{"formula": "Cu₂O₃Sr", "sg": "I4₁/amd, no. 141", "xc": "r2SCAN+U", "theoretical density [g/cm3]": 5.42}
{"formula": "Ge₂S₆Te", "sg": "P1, no. 1", "xc": "r2SCAN+rVV10", "theoretical density [g/cm3]": 3.04, "energy relative to competing phases [meV per atom]": 73, "cohesive energy [eV/atom]": 3.42}
{"formula": "Co₃Ge₃Zr", "sg": "P2₁/m, no. 11", "xc": "r²SCAN", "calculated VBM–CBM gap [eV]": 0.00}
{"formula": "Bi₄Ni₃Th₃", "sg": "P4/nmm, no. 129", "xc": "HSE", "calculated VBM–CBM gap [eV]": 0.00}
{"formula": "BeH₇KOs", "sg": "P1̄, no. 2", "xc": "r²SCAN", "average volume per atom [Å³ per atom]": 11.2}
{"formula": "Co₄Sn₅", "sg": "C2/m, no. 12", "xc": "r²SCAN", "average volume per atom [Å³ per atom]": 17.6}
{"formula": "PaPbTe", "sg": "I4/mmm, no. 139", "xc": "HSE", "calculated VBM–CBM gap [eV]": 0.00}
{"formula": "WCo2Pt", "sg": "Fm-3m", "xc": "r²SCAN", "average volume per atom [Å³ per atom]": 13.2}
{"formula": "CoFeIrPt", "sg": "P4mm, no. 99", "xc": "r²SCAN", "largest site-resolved magnetic moment [Bohr magnetons]": 3.22, "saturation magnetization [T]": 0.00, "absolute DOS spin polarization at E_F [%]": 0.00, "energy change from FM to the most stable non-FM ordering [meV per magnetic atom]": -59}
{"formula": "GaSi3", "sg": "P-1", "xc": "the learned potential PET-MAD, at its own relaxed structure and not DFT's", "MLIP-relaxed volume [Å³ per atom]": 20.07, "formation energy ΔE_f with structures relaxed and evaluated by a machine-learned interatomic potential [eV/atom]": 0.045, "ML-potential decomposition energy (negative if stable, all structures relaxed with the same potential) [meV per atom]": 45}
{"formula": "Cu₂O₇Th₂", "sg": "Fd3̄m, no. 227", "xc": "r2SCAN+U", "resultant moment per magnetic site with spin orientations relaxed [Bohr magnetons]": 0.00}
{"formula": "Ba2MgIrO6", "sg": "Fm-3m", "xc": "r²SCAN", "resultant moment per magnetic site with spin orientations relaxed [Bohr magnetons]": 0.00}
{"formula": "spinel cadmium chromite", "sg": "Fd3̄m, no. 227", "xc": "r2SCAN with spin-orbit coupling in second variation", "orbital magnetic moment of the most magnetic atom (r2SCAN) [Bohr magnetons]": -0.026}
{"formula": "Sr2Bi2O7", "sg": "Imma", "xc": "r²SCAN", "average volume per atom [Å³ per atom]": 15.2}
{"formula": "O₅RhSr₂", "sg": "Pna2₁, no. 33", "xc": "HSE", "calculated direct band gap [eV]": 1.61}
{"formula": "Be₂C₂SSc₂(101̄0) surface", "sg": "P6₃/mmc, no. 194", "xc": "r²SCAN", "IP [eV]": 4.19}
{"formula": "GeIn₂N₄Zn", "sg": "R3m, no. 160", "xc": "r²SCAN", "theoretical density [g/cm3]": 7.21, "energy relative to competing phases [meV per atom]": 231, "cohesive energy [eV/atom]": 3.65, "electronic density of states at the Fermi level N(E_F) [per eV per atom]": 0.04}
{"formula": "BaIn2BiSb", "sg": "Pm", "xc": "r2SCAN+rVV10", "modulus of rigidity (G) [GPa]": 21, "Young modulus [GPa]": 53}
{"formula": "AgNSTi", "sg": "Pmn2₁, no. 31", "xc": "r²SCAN", "theoretical density [g/cm3]": 5.57, "energy relative to competing phases [meV per atom]": 23}
{"formula": "ThCoSn", "sg": "P-62m", "case": "double counting: fixed, bands: pbesol, kelvin: 600", "xc": "PBEsol+DMFT at 600 K with a fixed double counting, paramagnetic", "PM-state E_gap (DMFT) [eV]": 0.0, "m*/m_DFT from DMFT": 1.16, "Sommerfeld coefficient γ per formula unit from DMFT [mJ/(mol K²)]": 2.2, "largest persistent on-site moment along one axis in the paramagnetic DMFT solution [Bohr magnetons]": 0.09, "largest instantaneous local magnetic moment along one axis from DMFT [Bohr magnetons]": 1.43}
{"formula": "Li2RuWO6", "sg": "P1", "xc": "r2SCAN+U", "theoretical density [g/cm3]": 6.23}
{"formula": "F₇Sb₂", "sg": "P2₁/m, no. 11", "xc": "HSE", "calculated direct band gap [eV]": 5.40}
{"formula": "O₄PdTi", "sg": "Cmmm, no. 65", "xc": "HSEsol", "magnetization M [μB/atom]": 0.00}
{"formula": "Cl₁₀Cu₄K₄O", "sg": "C2/c, no. 15", "xc": "r2SCAN+U", "remark": "not an altermagnet, but too close in energy to one to be ranked", "transport spin polarization for the optimal current direction [%]": 0.00, "maximum altermagnetic spin splitting [eV]": 0.00, "mean altermagnetic band splitting [eV]": 0.000}
{"formula": "GeSbBr8", "sg": "P-1", "xc": "r2SCAN+rVV10", "theoretical density [g/cm3]": 4.03, "energy relative to competing phases [meV per atom]": 17, "cohesive energy [eV/atom]": 2.45}
{"formula": "ZrMnP2S", "sg": "Pbcm", "xc": "r2SCAN+rVV10", "formation energy from the elements [eV/atom]": -0.91}
{"formula": "ordered In₀.₂Al₀.₈As", "sg": "P2₁, no. 4", "xc": "r2SCAN+rVV10", "theoretical density [g/cm3]": 4.19, "energy relative to competing phases [meV per atom]": 3, "cohesive energy [eV/atom]": 3.85}
{"formula": "CaO₄Sm₂", "sg": "Pbam, no. 55", "xc": "r2SCANh", "theoretical density [g/cm3]": 6.60, "energy relative to competing phases [meV per atom]": 84}
{"formula": "Na4Mn2Sc3RhS10", "sg": "P3m1", "xc": "HSE", "calculated direct band gap [eV]": 2.54}
{"formula": "GaSnV₂", "sg": "I4/mmm, no. 139", "xc": "r²SCAN", "largest site-resolved magnetic moment [Bohr magnetons]": 2.43, "saturation magnetization [T]": 0.00, "absolute DOS spin polarization at E_F [%]": 0.00, "energy change from FM to the most stable non-FM ordering [meV per magnetic atom]": -290}
{"formula": "BaMg₂Sb₂", "sg": "P3̄m1, no. 164", "xc": "HSEsol", "average volume per atom [Å³ per atom]": 31.6, "lab value": "volume 31.92 Å³/atom (diffraction)"}
{"formula": "ZrTaCo2", "sg": "P21/m", "case": "(210) surface, no spin", "xc": "GGA-PBEsol", "surface energy γ [J/m2]": 2.18}